Zn on the Ga site in wurtzite gallium nitride (1 of 18 replaced) was studied in PBE, where its calculated widest gap in the density of states around EF equals 1.891 eV and its calculated electronic gap between occupied and empty levels equals 0.000 eV. When undoped GaN (2H, P63mc) is measured, the band gap is 3.4 eV.
Within LDA, a neutral vacant O site (site 1 of 6) in Zn2MgO3 (P3m1) (calculated in a cell of 36 atoms) is found to have a calculated widest gap in the density of states around EF of 0.833 eV and a calculated electronic gap between occupied and empty levels of 0.833 eV. Measurements on Zn2MgO3 (alloy, P63mc) find a band gap of 3.99 eV (film, optical transmission).
Within WC, P substituting for Se (site 5 of 5) in CdZn4Se5 (Cm) (1 in 15) (remark: doubtful: the moment doesn't fit the electron count, so bands are partly filled on this k-mesh) is found to have a calculated widest gap in the density of states around EF of 0.485 eV and a calculated electronic gap between occupied and empty levels of 0.000 eV. Measurements on Cd0.2Zn0.8Se (alloy, zincblende, F-43m) find a band gap of 2.37 eV (film, 300 K, spectroscopic ellipsometry).
The neutral Li interstitial in InY2N3 (I4/mmm) (calculated in a cell of 30 atoms) was studied in PBE (remark: doubtful: the moment doesn't fit the electron count, so bands are partly filled on this k-mesh), where its calculated widest gap in the density of states around EF equals 0.654 eV and its calculated electronic gap between occupied and empty levels equals 0.000 eV.